Calculated properties

| Crystal | Space group | Case | Functional | Remark | Result | lab value |
|---|---|---|---|---|---|---|
| SnZnO3 | R32 | - | DFT (PBEsol) | doubtful | mean high-frequency relative permittivity 4.868; orientationally averaged refractive index in the long-wavelength limit 2.206 | - |
| Cr7S8 | C2/m | - | HSE06 hybrid DFT | not the ground state | net magnetization 1.5 μB per atom | - |
| MnCsBr3 | Pm-3m | - | DFT (PBEsol) | - | harmonic average of the effective mass of holes over crystal directions 0.735 m_0; max. atomic spin moment m_s 4.166 μ_B | MnCsBr3 (P63/mmc): ordered moment 3.3 μB (for Mn, extrapolated to 0 K, by neutron scattering) |
| In3Cu4Sb | Cmmm | - | DFT (PBEsol) | doubtful | N(E) within ~0.2 eV of E_F 0.365 states/eV per atom | - |
| In2AgSc | Fm-3m | - | WC | - | formation energy from the elements -0.2 eV atom⁻¹ | - |
| InV2Hf | P4/mmm | - | SCAN | not the ground state; doubtful | formation energy from the elements 0.1 eV atom⁻¹ | - |
| Pd8Hf | I4/mmm | - | DFT (PBEsol) | - | N(E) within ~0.2 eV of E_F 0.948 states/eV per atom | - |
| CuPt8 | I4/mmm | - | SOGGA | - | formation energy from the elements 0.0 eV atom⁻¹ | - |
| AlB5N6 | P3m1 | at 9 GPa | DFT (PBEsol) | - | lattice parameter a 2.615 Å; lattice parameter c 13.05 Å; mass per unit volume 3.546 g cm⁻³; mean nearest-neighbor separation 1.564 Å; shortest bond length from B to its first coordination sphere 1.515 Å; distance from B to its farthest first-shell neighbor 1.599 Å | - |
| GaCuSi2O6 | R3 | +2% biaxial strain in the (0001) plane, other dimensions held | DFT-LDA | - | strain-induced change in total energy 12.62 meV atom⁻¹; direction-averaged in-plane stress σ_ip (positive for tension) 11.66 GPa | - |
| AgSe | I4/m | -2.4% uniaxial strain along [001] | r2SCAN meta-GGA | - | average transverse strain 0.935 % | - |
| Hf4Pt4BiSb3 | Fmm2 | - | r2SCAN+D3(BJ) | - | N(E) within ~0.4 eV of E_F 0.537 states/eV per atom | - |
| Nb5CN4 | R-3m | - | r2SCAN meta-GGA | doubtful | N(E) within ~0.2 eV of E_F 0.442 states/eV per atom | - |
| GaBi2SbTe6 | Pm | on the lattice of Bi2InSbTe6 | HSE06 hybrid DFT | - | computed band gap 0.5 eV | - |
| Pt2Sn3S7Se3 | P3m1 | - | HSE06+D3 | - | computed lowest direct bandgap 1.686 eV | - |
| Ga4SrBa | P2/m | - | r2SCAN meta-GGA | - | mean atomic volume 27 Å³ per atom | - |
| CN6O | Pnma | +2.25% biaxial strain in the (001) plane, other dimensions held | HSE06+D3(BJ) | - | computed lowest direct bandgap 4.945 eV | - |
| Chevrel-phase Mo6US8 | - | - | PET-OMat-S (machine-learned potential) | without LO-TO splitting | highest-frequency Γ mode without LO–TO splitting 416 1/cm | - |
| MnHfO4 | P2_1/c | - | r2SCAN+rVV10 | doubtful: it includes the strain energy of another functional's geometry | formation energy from the elements -3.0 eV atom⁻¹ | - |
| BaMgAgGa | R3m | - | WC | - | N(E) within ~0.2 eV of E_F 0.649 states/eV per atom; avg. Fermi velocity v_F 3.532 10⁵ m/s | - |
| Ta3WTi2C6 | P-3m1 | +1% uniaxial strain along [11-20] | HSE06 hybrid DFT | - | computed band gap 0.0 eV | - |
| GeSe2 | I-42d | at 4 GPa | DFT-LDA | - | mean atomic volume 22 Å³ per atom | - |
| Ga2LaSi2 | P-3m1 | - | SevenNet-0 (machine-learned potential) | - | lowest ω_opt(Γ) (< 0 if imaginary) 56.70 1/cm | - |
| Al6AgCo | P-6m2 | - | DFT (PBEsol) | - | N(E) within ~0.2 eV of E_F 0.516 states/eV per atom | - |